First-principles data

Calculations on Mn$_{2}$Sn [P4/nmm, No. 129] with r²SCAN (remark: doubtful) yield an average volume per atom of 18.6 Å³ per atom. Experimentally, Mn2Sn (P63/mmc) has a volume of 15.23 Å³/atom (diffraction).
With HSE, we obtain for Zn3Ga [R-3m] a near-Fermi-level density of states (DOS, window half-width ≈ 0.2 eV) of 0.213 states/eV per atom and an average v$_{F}$ of 12.32 10⁵ m/s.
Calculations on MnCuGa [P6$_{3}$/mmc, No. 194] ((11$\bar{2}$0) in-plane biaxial strain of +0.8%) with GGA-PBEsol yield a lowest ω$_{opt}$(Γ) (< 0 if imaginary) of 66.25 1/cm.
Calculations on Hf$_{4}$PtZn [Cmmm, No. 65] with HSE (remark: without LO-TO splitting) yield an ω$_{max}$(Γ) of 180 1/cm.
With MACE-MPA-0 (machine-learned potential), we obtain for PtNiCuAl$_{3}$ [P4mm, No. 99] a G$_{VRH}$ of 43.67 GPa, an isotropic Young's modulus in the Voigt–Reuss–Hill (VRH) scheme of 120.4 GPa, a C$_{11}$ of 190.7 GPa, a C$_{12}$ of 149.1 GPa, a C$_{13}$ of 157.9 GPa and a C$_{33}$ of 179.4 GPa.
Calculations on B2PAs [P-4m2] (-1.5% biaxial strain in the (100) plane) with optB86b-vdW yield an E(ε) − E(0) of 7.166 meV/atom and an average in-plane stress (tensile positive) of -6.078 GPa.
With BEEF-vdW, we obtain for Cr$_{5}$Pb [Cmmm, No. 65] (remark: doubtful) a near-Fermi-level density of states (DOS, window half-width ≈ 0.2 eV) of 0.807 states/eV per atom, a spin polarisation in the vicinity of the Fermi level of -61.59 % and a largest atomic spin magnetic moment of 2.209 Bohr magnetons.
With vdW-DF-cx, we obtain for La2Pt2SbAs [C2/m] a near-Fermi-level density of states (DOS, window half-width ≈ 0.4 eV) of 0.377 states/eV per atom.
Calculations on PrCu2B2 [Fmmm] with r²SCAN yield a calculated electronic band gap of 0.00 eV.
With rVV10, we obtain for Ga$_{4}$Te$_{3}$Se [P3m1, No. 156] (under 3 GPa pressure) (remark: without LO-TO splitting) an ω$_{max}$(Γ) of 287 1/cm.
Calculations on Sr3PbO4 [Amm2] with r²SCAN yield a formation energy from the elements of -2.53 eV atom⁻¹.
With r2SCAN+SOC, we obtain for SrCuSn [P4/nmm, No. 129] a formation energy from the elements of -0.45 eV atom⁻¹.